Simulation summary

## CaMg$_{4}$Zn$_{4}$P$_{6}$ (P$\bar{3}$m1), (0001)-oriented surface
r2SCAN meta-GGA results
ionization potential: 4.96 eV

## Al$_{2}$GeO$_{5}$ (C2/c), (10$\bar{1}$)-oriented surface
r2SCAN meta-GGA results
ionization potential: 7.33 eV

## chalcopyrite beryllium silicon nitride (I$\bar{4}$2d), (110)-oriented surface
r2SCAN meta-GGA results
ionization potential: 6.37 eV

## Li$_{3}$BP$_{2}$O$_{8}$ (P$\bar{1}$), (101)-oriented surface
r2SCAN meta-GGA results
ionization potential: 6.85 eV

## orthorhombic thulium orthoferrite, (121)-oriented surface
r2SCAN+U results
remark: 4f levels left out
ionization potential: 6.16 eV

## sodium gallium hydride (NaGaH$_{4}$) (I4$_{1}$/a), (001)-oriented surface
r2SCAN meta-GGA results
ionization potential: 6.61 eV

## T′-lanthanum cuprate, (103)-oriented surface
r2SCAN meta-GGA results
ionization potential: 5.16 eV

## PbGeAs$_{2}$ (I$\bar{4}$2d), (102)-oriented surface
r2SCAN+rVV10 results
ionization potential: 4.90 eV

## delafossite-type CuNbN$_{2}$, (01$\bar{1}$2)-oriented surface
r2SCAN meta-GGA results
ionization potential: 4.96 eV

## Cs$_{2}$SrCdI$_{6}$ (P$\bar{3}$m1), (10$\bar{1}$0)-oriented surface
r2SCAN+rVV10 results
ionization potential: 5.77 eV

## Cu$_{3}$Pt$_{2}$GaIr$_{6}$S$_{16}$ (I$\bar{4}$2m), (100)-oriented surface
r2SCAN meta-GGA results
ionization potential: 5.06 eV

## NaAgF$_{2}$ (P3m1), (11$\bar{2}$0)-oriented surface
r2SCAN meta-GGA results
ionization potential: 5.81 eV

## MnFeF$_{5}$ (P2$_{1}$/c), (001)-oriented surface
r2SCAN+U results
ionization potential: 6.71 eV

## MgCdZn$_{2}$O$_{4}$ (I$\bar{4}$2m), (102)-oriented surface
r2SCAN meta-GGA results
ionization potential: 5.85 eV

## SnPO$_{3}$Cl$_{3}$ (P$\bar{1}$), (001)-oriented surface
r2SCAN meta-GGA results
ionization potential: 8.18 eV

## cadmium selenide (CdSe) (I432), (100)-oriented surface
r2SCAN+rVV10 results
ionization potential: 5.83 eV
experiment: CdSe (P63mc): ionisation energy 6.6 eV (photoemission threshold)

## Sr2FeRuO6 (C2/m), (010) surface
r2SCAN meta-GGA results
ionization potential: 5.14 eV

## Rb3Na2SiP3 (Cmce), (001) surface
r2SCAN meta-GGA results
ionization potential: 1.65 eV

## Cu$_{2}$CdSiS$_{4}$ (I$\bar{4}$2m), (001)-oriented surface
r2SCAN+rVV10 results
ionization potential: 5.15 eV

## moganite-type aluminum phosphate, (101)-oriented surface
r2SCAN meta-GGA results
ionization potential: 8.22 eV

## Na$_{4}$MgWO$_{6}$ (Fdd2), (010)-oriented surface
r2SCAN+rVV10 results
ionization potential: 4.17 eV

## Pd2SnF12 (R-3), (0001) surface
r2SCAN meta-GGA results
ionization potential: 10.23 eV

## Al$_{2}$V$_{2}$O$_{7}$ (P$\bar{1}$), ($\bar{1}$21)-oriented surface
r2SCAN meta-GGA results
ionization potential: 5.56 eV

## nickel ferrite (NiFe$_{2}$O$_{4}$) (Imma), (120)-oriented surface
r2SCAN meta-GGA results
ionization potential: 5.11 eV